Computed values

Ti<sub>3</sub>NbMoGe<sub>3</sub> [P4mm] / rMS-RPBEl (remark: doubtful: it includes the strain energy of another functional's geometry) / heat of formation -0.29 eV atom⁻¹
AuAlSSe [I2<sub>1</sub>2<sub>1</sub>2<sub>1</sub>] / PET-MAD-S 1.6 (machine-learned potential) / heat of formation -0.65 eV atom⁻¹
Mg<sub>3</sub>CdZn<sub>2</sub>S<sub>6</sub> [P3m1] / LDA (remark: doubtful: it includes the strain energy of another functional's geometry) / heat of formation -1.14 eV atom⁻¹
Cd<sub>2</sub>Sn<sub>2</sub>AsP<sub>2</sub>Sb [C2] / PBEsol / heat of formation -0.04 eV atom⁻¹
Rh<sub>2</sub>Au<sub>3</sub> [I4/mmm] / WC (remark: doubtful: it includes the strain energy of another functional's geometry) / heat of formation 0.22 eV atom⁻¹
ZnGeO<sub>3</sub> [Amm2] / r2SCAN / heat of formation -1.71 eV atom⁻¹
In3GaAs4 [Pmm2] / r²SCAN+D4 / heat of formation -0.38 eV atom⁻¹
CaZn3 [Pm-3m] / MACE-MPA-0 (machine-learned potential) / heat of formation -0.10 eV atom⁻¹
TaNbV<sub>2</sub>N<sub>4</sub> [Pmm2] / optPBE-vdW / heat of formation -1.26 eV atom⁻¹
SrCaO2 [P4/mmm], 3 + 3 superlattice / PBEsol / heat of formation -2.92 eV atom⁻¹
ScCu<sub>4</sub>Al [F-43m] / SevenNet-0 (machine-learned potential) / heat of formation -0.30 eV atom⁻¹
Ni<sub>2</sub>CuIn [I4/mmm] / LDA / heat of formation -0.12 eV atom⁻¹
K2NaSc3Se6 [Cm] / PBEsol / heat of formation -1.60 eV atom⁻¹
TiOsCoGa [F-43m] / HSE06 / heat of formation -0.51 eV atom⁻¹
Hf<sub>3</sub>Zr<sub>2</sub>SSe<sub>9</sub> [P3m1] / rVV10 / heat of formation -1.33 eV atom⁻¹
MgCd<sub>2</sub>ZnO<sub>4</sub> [Pmm2] / LDA (remark: doubtful: it includes the strain energy of another functional's geometry) / heat of formation -1.71 eV atom⁻¹
InTi2Mo [P4/mmm] / r2SCAN / heat of formation -0.30 eV atom⁻¹
Ti<sub>2</sub>N<sub>2</sub>S [P-3m1] / HSE06 (remark: doubtful: it includes the strain energy of another functional's geometry) / heat of formation -1.52 eV atom⁻¹
ZnLuGaSe<sub>2</sub>STe [P1] / PBEsol / heat of formation -0.84 eV atom⁻¹
zinc-blende BP [F-43m] / PBEsol / heat of formation -0.44 eV atom⁻¹; vs measured: formation enthalpy -115.5 kJ/mol (cubic, 298 K)
PtAg<sub>3</sub> [P6<sub>3</sub>/mmc] / r2SCAN / heat of formation 0.00 eV atom⁻¹
RhPt<sub>3</sub>Zn<sub>4</sub> [P4/mmm] / HSE06 / heat of formation -0.70 eV atom⁻¹
LaFI<sub>2</sub> [P6<sub>3</sub>/mmc] / rVV10 / heat of formation -2.77 eV atom⁻¹
CdSnAsSb [Cc] / SevenNet-0 (machine-learned potential) / heat of formation -0.10 eV atom⁻¹
Ta<sub>9</sub>Sn<sub>2</sub>Pb [C2/m] / LDA / heat of formation 0.11 eV atom⁻¹
NbZr<sub>2</sub>S<sub>3</sub>Te<sub>3</sub> [Cm] / r²SCAN+rVV10+SOC (remark: doubtful: it includes the strain energy of another functional's geometry) / heat of formation -1.23 eV atom⁻¹
In<sub>2</sub>Ga<sub>3</sub>AlP<sub>6</sub> [P-4m2] / SG4 / heat of formation -0.30 eV atom⁻¹
SrZrO<sub>3</sub> [P6<sub>3</sub>/mmc] / MACE-MPA-0 (machine-learned potential) / heat of formation -3.29 eV atom⁻¹; vs measured: SrZrO3 (orthorhombic perovskite, Pnma): formation enthalpy -1768 kJ/mol (powder, 298.15 K, emf third-law analysis combined with binary oxide data)
ZrPtGa<sub>2</sub> [Cmcm] / HSE06 / heat of formation -0.93 eV atom⁻¹
Cd<sub>3</sub>SnSeTe<sub>3</sub> [P4/mmm] / LDA (remark: doubtful: it includes the strain energy of another functional's geometry) / heat of formation -0.26 eV atom⁻¹
NbMoW<sub>10</sub> [P-1] / PET-MAD-S 1.6 (machine-learned potential) / heat of formation -0.01 eV atom⁻¹
Pt3GeSi2 [Cm] / r2SCAN / heat of formation -0.39 eV atom⁻¹